DFT results

| formula | space group | system | method | remark | result | measured |
|---|---|---|---|---|---|---|
| Sc$_2$PdAg | No. 225 | - | HSE | doubtful: it includes the strain energy of another functional's geometry | formation enthalpy -0.66 eV atom⁻¹ | - |
| Fe$_2$Ni | No. 65 | - | GGA-PBEsol | - | electronic density of states near the Fermi level (within about 0.2 eV) 1.073 states/eV per atom; spin polarization near the Fermi level -23.00 %; max. atomic spin moment m$_s$ 2.420 Bohr magnetons | - |
| NaO$_3$ | No. 4 | - | PET-OMat-S (machine-learned potential) | without LO-TO splitting | maximum zone-center phonon frequency (no LO-TO splitting) 1053 cm⁻¹ | - |
| cubic CsTaO$_3$ | - | - | DFT-LDA | - | mean atomic volume 13.5 Å3/atom | - |
| HfIrPtNi | No. 47 | - | r2SCAN+rVV10 | - | magnetic moment per atom 0.16 μB/atom | - |
| SrInAlTeSe3 | Aem2 | - | r²SCAN | doubtful | orientationally averaged effective hole mass (harmonic average) 0.836 m_e | - |
| SrCaAl2Si2O8F2 | C2 | -0.75% biaxial strain in the (010) plane | PBE0 | - | computed E$_g$ 7.97 eV | - |
| Mg2YRu2 | I4/mmm | - | r2SCAN+rVV10 | - | mean atomic volume 19.9 Å3/atom | - |
| ordered Ba$_{0.5}$Ca$_{0.5}$S | No. 194 | - | r²SCAN | without LO-TO splitting | maximum zone-center phonon frequency (no LO-TO splitting) 311 cm⁻¹ | - |
| NbCr2 | Fd-3m | on the lattice of VCr2 | r²SCAN | - | average nearest-neighbor distance 2.492 Å; average distance from the Nb site to its 16 nearest neighbors 2.794 Å | - |
| Bi$_4$O$_7$ | No. 2 | +1% biaxial strain parallel to (001) | MACE-MPA-0 (machine-learned potential) | - | mean atomic volume 16.3 Å3/atom | unstrained Bi4O7 (P-1): volume 15.47 Å³/atom (diffraction) |
| SrInGaSe$_4$ | No. 23 | - | GGA-PBEsol | - | bulk modulus 32 GPa | - |
| KCuH$_2$ | No. 12 | ε_[001] = +2%, uniaxial | GGA-PBEsol | - | static dielectric constant κ 9.8 | - |
| CsTlI2 | R3m | - | PET-MAD-S 1.6 (machine-learned potential) | - | elastic stiffness c44 9.41 GPa; Poisson's ratio (Voigt–Reuss–Hill average) 0.331; longitudinal acoustic velocity (polycrystalline average) 1.918 km s⁻¹; polycrystalline shear wave velocity 0.963 km s⁻¹; Debye temperature from elastic constants 87.20 K | - |
| Si$_2$CN$_4$ | No. 41 | -1% biaxial strain parallel to (001) | r2SCAN+D4 | - | computed E$_g$ 4.99 eV | - |
| CuAl$_4$ | No. 139 | - | SCAN | - | mean atomic volume 14.8 Å3/atom | - |
| Ta$_5$W | No. 164 | - | GGA-PBEsol | without LO-TO splitting | maximum zone-center phonon frequency (no LO-TO splitting) 180 cm⁻¹ | - |
| SnSb$_2$O$_6$ | No. 15 | - | r²SCAN | - | Sb–neighbour distance averaged over the 6 closest atoms 2.007 Å | - |
| Ti$_2$W$_2$C$_3$ | No. 12 | - | MACE-MPA-0 (machine-learned potential) | - | formation enthalpy -0.56 eV atom⁻¹ | - |
| MgNiP | No. 129 | - | PET-OMAD-S (machine-learned potential) | - | polycrystalline shear modulus in the Voigt-Reuss-Hill approximation 49.58 GPa; E$_{Hill}$ 128.6 GPa; elastic stiffness c11 168.1 GPa; elastic stiffness c12 60.05 GPa; elastic stiffness c13 78.08 GPa; elastic stiffness c33 186.1 GPa | - |
| ErHAt$_2$ | No. 194 | - | rVV10 | - | magnetic moment per atom 0.73 μB/atom | - |
| Y2CoZnC | P4/mmm | - | rSCAN | - | mean atomic volume 17.8 Å3/atom | - |
| VInSbF$_6$ | No. 143 | - | optB88-vdW+U | - | max. atomic spin moment m$_s$ 2.755 Bohr magnetons | - |
| CaZnSi | No. 194 | - | GGA-PBEsol | doubtful | ρ$_{ph}$(300 K) in the ab plane 56.98 uOhm cm; c-axis ρ$_e$-ph at 300 K 112.0 uOhm cm; electron-phonon coupling constant λ 0.194; mean free path l$_e$ of conduction electrons at 300 K 14.53 nm | - |